We ran the Hubbard-I limit (on PBEsol, with multiplets scaled to measurement) on Ac8 O24 Tm1 Y7 in P$\bar{1}$, triclinic and found that its f ion's valence in the Hubbard-I limit is 3 and its energy to bring an electron from the filled bands into the f shell, in the Hubbard-I limit is 5.5 eV.